Simulation summary

Co3 Ta4 (P6/mmm) / EAM (force field) / V/N: 15.0 Å3/atom
Nb1 Pt3 Ru6 Ta2 (C2/m), external pressure of 4 GPa / SevenNet-0 (machine-learned potential) (remark: without LO-TO splitting) / highest Γ-point phonon frequency: 197 cm⁻¹
Al2 As2 B1 P1 (P3m1), +1% isotropic strain within the (0001) plane / HSE12s / calculated band-gap energy: 1.02 eV
Se6 Sn2 Ti1 (C2/m), same cell size and shape as ZrSn2Se6 / rVV10 (remark: without LO-TO splitting) / highest Γ-point phonon frequency: 234 cm⁻¹
Cs1 O2 Sc1 (P6_3/mmc) / DFT-LDA / reciprocal of the direction-averaged inverse hole effective mass: 0.959 mₑ / Hill shear modulus: 59.68 GPa / VRH-averaged elastic modulus E: 152.5 GPa / c11: 241.3 GPa / c12: 76.75 GPa
Ba2 Cr1 O5 S1 V1 (I4mm) / OFR2 (remark: not the ground state) / V/N: 13.6 Å3/atom
Mo1 Ta2 W4 (R-3m), +0.8% [0001] uniaxial strain / EAM (force field) (remark: without LO-TO splitting) / highest Γ-point phonon frequency: 217 cm⁻¹
As1 Be1 Cs1 (P4/nmm) / vdW-DF3-opt1 / V/N: 24.4 Å3/atom
Mg3 S2 Se2 Te2 Zn3 (P1) / rMS-RPBEl (remark: doubtful) / reciprocal of the direction-averaged inverse hole effective mass: 0.666 mₑ
P1 Sc1 Se1 (I4/mmm) / SOGGA11 (remark: doubtful: the k-mesh, or the interpolation on it, may be too coarse) / N(E) within ~0.2 eV of EF: 0.142 states/eV per atom
ZnSnBi2 (R3m) / r²SCAN+SOC / ΔHf: 0.07 eV atom⁻¹
ordered AgSi0.5Sn0.5 (P4/mmm), same cell size and shape as Ag2GaSn / HISS / N(E) within ~0.2 eV of EF: 0.297 states/eV per atom
ordered Ba0.5Sr0.5 (P-6m2) / PET-OMat-S (machine-learned potential) / ΔHf: 0.01 eV atom⁻¹
C5 Mo1 Ti4 (I4/m) / DFT-LDA / N(E) within ~0.2 eV of EF: 0.304 states/eV per atom
ordered In0.5Ga0.5SbP2 (Amm2) / GGA-PBEsol / ΔHf: 0.02 eV atom⁻¹
Ga1 Hf2 N1 (P6_3/mmc), +1% [1-100] uniaxial strain / GGA-PBEsol / V/N: 15.2 Å3/atom
wurtzite beryllium monoxide (P6_3mc), external pressure of 6 GPa / PET-OMat-S+D3(BJ) (machine-learned potential) / V/N: 6.7 Å3/atom; vs experiment: BeO (P63mc) at ambient pressure: volume = 6.90 Å³/atom (diffraction)
YNiCuZn (R3m) / GGA-PBEsol / N(E) within ~0.2 eV of EF: 0.564 states/eV per atom / mean magnitude of the group velocity on the Fermi surface: 5.155 10⁵ m/s / Hill shear modulus: 39.46 GPa / VRH-averaged elastic modulus E: 103.8 GPa / c11: 182.5 GPa / c12: 84.17 GPa
Be1 Cd1 P4 Si2 (I-4) / PET-OMAD-S (machine-learned potential) / bulk modulus B: 88 GPa
Al4 La1 (I4/mmm) / WC / N(E) within ~0.2 eV of EF: 0.495 states/eV per atom
Al1 Nb2 Zr1 (P4/mmm) / WC / ΔHf: -0.11 eV atom⁻¹
F6 K1 Rh1 (R-3), external pressure of 20 GPa / PBEsol+SOC / N(E) within ~0.2 eV of EF: 0.592 states/eV per atom / maximum atom-resolved spin moment: 1.085 Bohr magnetons / magnitude of the largest atomic orbital magnetic moment: 0.173 Bohr magnetons
A15 V3Ge / HSE / V/N: 13.1 Å3/atom; vs experiment: volume = 13.65 Å³/atom (diffraction)
In1 La1 N1 Sc2 (P4/mmm) / TM / V/N: 20.9 Å3/atom
Ga2Al5P4Sb3 (R3m) / r²SCAN / ΔHf: -0.42 eV atom⁻¹
Ca2 La1 Nb1 O6 (I4/m) / r²SCAN / average high-frequency dielectric constant: 4.375 / mean long-wavelength refractive index: 2.091 / Δn (ne − no): 0.036
TiSi3C4 (Amm2), +1% biaxial strain in the (001) plane / GGA-PBEsol / softest optical mode frequency at q = 0 (negative if unstable): 189.8 cm⁻¹ / average lattice thermal conductivity at room temperature: 119.3 W/m-K / average lattice thermal conductivity of the isotopically pure crystal at room temperature: 131.8 W/m-K
SrMgAu2Sn (I-4m2) / r²SCAN / softest optical mode frequency at q = 0 (negative if unstable): 52.21 cm⁻¹
Ag2 Eu1 Si2 (I4/mmm) / GGA-PBEsol / ΔHf: -0.45 eV atom⁻¹
rutile tin(IV) oxide, -1% isotropic strain within the (100) plane / PBEsol on HSE06 bands + spin-orbit coupling / one-third of the trace of the electron mobility tensor at room temperature: 355.0 cm²/Vs / electron mobility at room temperature averaged over directions in the strained plane: 375.9 cm²/Vs / μn (300 K, normal to strain plane): 313.4 cm²/Vs; vs experiment: unstrained SnO2 (P42/mnm): electron mobility = 240 cm²/(V s) (approximate)
GaS (Pnnm), +1% uniaxial strain along [100] / r²SCAN / εs: 10.2; vs experiment: unstrained GaS (P63/mmc): static permittivity = 8.63 (average over crystal directions)
Ag1 K5 O2 Te1 (P4/mmm) / GGA-PBEsol / εs: 7.4